First-principles data

Mg3CdHgSeTe4 [Cm]
functional: DD-RSH-CAM
theoretical energy gap: 2.3 eV

CrAu4Mg3 [I4/mmm]
functional: DFT-PBEsol
remark: not the ground state
theoretical energy gap: 0.0 eV

cubic double perovskite Ba2UZnO6, +4.5% biaxial strain in the (001) plane
functional: HISS
theoretical energy gap: 4.4 eV

Mn2CoZn [F-43m]
functional: M06-SX
remark: not the ground state
theoretical energy gap: 0.0 eV

pyrite-type SiN2, +1.2% uniaxial strain along [001]
functional: DFT-r2SCAN
theoretical energy gap: 5.7 eV

Cu2HgSnSe2Te2 [P1]
functional: DFT-r2SCAN
theoretical energy gap: 0.0 eV

DyCu2Ga2 [I4/mmm], on the lattice of DyCu2Si2
functional: DFT-r2SCAN
theoretical energy gap: 0.0 eV

stannite Cu2CdGeSe4 [I-42m]
functional: PBE0
theoretical energy gap: 1.5 eV
measured: band gap 1.2 eV (α, stannite type)

In7P2As4Sb [R3m], at 4 GPa
functional: TM
theoretical energy gap: 0.0 eV

Cu4BeZnGe2Se6Te2 [Pm]
functional: DFT-HSE06
theoretical energy gap: 0.5 eV

AgSbGa2S5, isolated sheet, -1% biaxial strain in its plane
functional: PBEsol+D3(BJ)
theoretical energy gap: 0.0 eV

Pd3IrGe4 [C2/m]
functional: HSE12s
theoretical energy gap: 0.0 eV

infinite-layer NdNiO2
functional: optPBE-vdW
theoretical energy gap: 0.0 eV

Y2ZrC3 [P-3m1]
functional: WC
theoretical energy gap: 0.0 eV

LaSc3O6 [R-3]
functional: r²SCAN0
theoretical energy gap: 6.7 eV

Ca2SnO4 [Pbam], +3% biaxial strain in the (010) plane
functional: DFT-HSE06
theoretical energy gap: 4.1 eV
measured: unstrained Ca2SnO4 (Pbam): band gap 5.05 eV

La2O3 [Pnma], +0.5% biaxial strain in the (100) plane
functional: DFT-PBEsol
theoretical energy gap: 2.4 eV
measured: unstrained La2O3 (P-3m1): band gap 5.4 eV

KNdO2 [R-3m], +1.5% biaxial strain in the (10-10) plane
functional: DFT-PBEsol
theoretical energy gap: 0.0 eV

MnIn2Al6 [P-62c]
functional: PBEsol+DMFT
theoretical energy gap: 0.0 eV

PbMg7S6Se2 [P3m1], on the lattice of CdMg7S6Se2
functional: DFT-r2SCAN
theoretical energy gap: 1.9 eV

Sc2TaNbO8 [P2]
functional: DFT-HSE06
theoretical energy gap: 5.3 eV

In6AsP5 [P31m], +4.5% shear strain between [11-20] and [1-100]
functional: TASK
theoretical energy gap: 1.5 eV

Pr2Zr2O5S2 [I4/mmm]
functional: DFT-r2SCAN
remark: doubtful: the cell isn't fully relaxed
theoretical energy gap: 0.9 eV

Cu2VGaO4 [P-6m2]
functional: PBEsol+DMFT
theoretical energy gap: 0.3 eV

ScI3 [P63/m], started as P63
functional: r²SCAN+D3(BJ)+SOC
theoretical energy gap: 1.8 eV

C50H56F4N4S2 [P-1]
functional: PBE0
theoretical energy gap: 1.3 eV

LaSc6AlN8 [C2/m]
functional: DFT-HSE06
theoretical energy gap: 0.4 eV

CuAlS2 [Fdd2]
functional: DFT-r2SCAN
theoretical energy gap: 2.3 eV
measured: CuAlS2 (chalcopyrite, I-42d): band gap 3.5 eV

Sc3VN4 [P2/c]
functional: DFT-HSE06
theoretical energy gap: 0.0 eV

CuAgAl2S2Te2 [C2], P1 order with 50% unlike pairs
functional: DFT-HSE06
theoretical energy gap: 1.9 eV

BaSr2Lu2O6 [I4/mmm]
functional: CAM-B3LYP+SOC
theoretical energy gap: 7.0 eV

LuIn3 [Pm-3m]
functional: DFT (LDA)
theoretical energy gap: 0.0 eV
measured: band gap 0 eV (a metal, no gap)